With optB88-vdW, we obtain for orthorhombic SnSi2CGe2(100) surface (Imm2, No. 44) (3.6 Å film) a calculated E_gap of 0.91 eV.
Calculations on trigonal YLaO3(11-20) surface (P-3m1, No. 164) (3.8 Å film) with r²SCAN+D3(BJ)-ATM yield an E_vac − E_VBM of 4.52 eV.
With SevenNet-l3i5 (machine-learned potential), we obtain for tetragonal ReSr2LiO6 (I4/m, No. 87) a heat of formation of -2.34 eV atom⁻¹.
With DFT-LDA, we obtain for a two-dimensional crystal of trigonal ordered In0.5Ga0.5Se0.5Te0.5 (P3m1, No. 156) (2 layers) (remark: doubtful) an E_vac − E_VBM of 4.79 eV.
With DFT (PBEsol), we obtain for a two-dimensional crystal of SnSSe (remark: doubtful) an E_vac − E_VBM of 6.31 eV.
With PBE+D3(BJ), we obtain for a sheet of MnC2O6 (P21/c) (1 layer) a cleavage energy of 0.10 J m⁻².
Calculations on monoclinic ordered Ga0.5In0.5As0.25Sb0.75 (Cm, No. 8) with r2SCAN meta-GGA yield an atomic volume of 30.3 A^3/atom.
Experimentally, GaTe0.5Se0.5 (alloy, monoclinic, C2/m) has a band gap of 1.8 eV (nanostructure, photoluminescence). Calculations on a two-dimensional crystal of rhombohedral ordered GaTe0.5Se0.5 (R3m, No. 160) (4 layers) with rSCAN yield a calculated E_gap of 0.66 eV.
In the lab, SiO2 (phase not stated) shows a mean surface energy of 0.287 J/m² (surface free energy in vacuo). With PBE+D3, we obtain for rutile-type SiO2(110) surface (12.0 Å film) (remark: doubtful: it includes the strain energy of another functional's geometry) a surface formation energy of 1.61 J m⁻².
Calculations on a neutral Zn monovacancy (VZn) (site 1 of 2) in monoclinic Zn2CdMg3O6 (Cm, No. 8) (36-atom cell, from the pure elements) with DFT (PBE) yield a defect formation enthalpy ΔHf of 5.52 eV.
Calculations on Hf4ZnSn (C2/m) with DFT (PBEsol) yield a heat of formation of -0.26 eV atom⁻¹.
Calculations on trigonal TaSi3C4 (P3m1, No. 156) with DFT (PBE) yield an a of 3.154 Å and a lattice parameter c of 10.67 Å.
With DFT (PBEsol), we obtain for monoclinic Sn2Ni3Au2(001) surface (C2/m, No. 12) (15.1 Å film) a density of states within about 0.2 eV of the Fermi energy of 0.736 states/eV per atom.
With PET-MAD-S 1.6+D3(BJ) (machine-learned potential), we obtain for tetragonal ordered Cs0.5K0.5F (P4/mmm, No. 123) a C44 of 1.89 GPa, a polycrystalline Poisson's ratio ν (Hill average) of 0.366, a longitudinal wave speed cL in a polycrystal of 3.123 km s⁻¹, a speed of sound (shear waves, polycrystal) of 1.434 km s⁻¹ and a θD from the mean sound velocity of 168.7 K.
With r2SCAN meta-GGA, we obtain for As substituting for S (AsS) (site 4 of 5) in a sheet of MoW2Nb2S10 (1 in 20) a calculated max. energy gap near EF of 1.242 eV and a calculated E_gap (HOMO-LUMO) of 0.000 eV.
Calculations on vanadium substituting for Sc in NiAs-type ScTe (under +1% of biaxial strain in the (0001) plane, 1 in 18) with r2SCAN meta-GGA (remark: doubtful: it includes the strain energy of another functional's geometry) yield a substitution energy of 1.75 eV.
Calculations on the (100) surface of NiAgCu2 (I-4m2) (5.5 Å film) with r2SCAN meta-GGA yield a surface formation energy of 1.61 J m⁻².
Calculations on cubic PbSn3Cs4I12 (Im-3m, No. 229) with PET-MAD-S 1.6 (machine-learned potential) yield a bulk modulus B0 of 15 GPa.
Calculations on a neutral C monovacancy (VC) in monoclinic HfTi2CN2 (Cm, No. 8) (under -1.5% of biaxial strain in the (11-20) plane, 24-atom cell, from the pure elements) with PET-MAD-S 1.6 (machine-learned potential) yield a defect formation enthalpy ΔHf of 1.69 eV.
Calculations on rhombohedral PbCdSTe (R3m, No. 160) with MACE-MPA-0 (machine-learned potential) yield an atomic volume of 27.9 A^3/atom.
With r2SCAN meta-GGA, we obtain for orthorhombic Al2RbCsAs2O7 (Imm2, No. 44) an atomic volume of 18.3 A^3/atom.
With DFT (PBE), we obtain for orthorhombic VWO4 (Cmmm, No. 65) a heat of formation of -2.15 eV atom⁻¹.
Calculations on trigonal BiIn2Te3(10-10) surface (P-3m1, No. 164) (11.5 Å film) with DFT (PBEsol) yield a WF of 4.13 eV.
With DFT (PBE), we obtain for Pb3Se2Te (Immm) an atomic volume of 31.7 A^3/atom.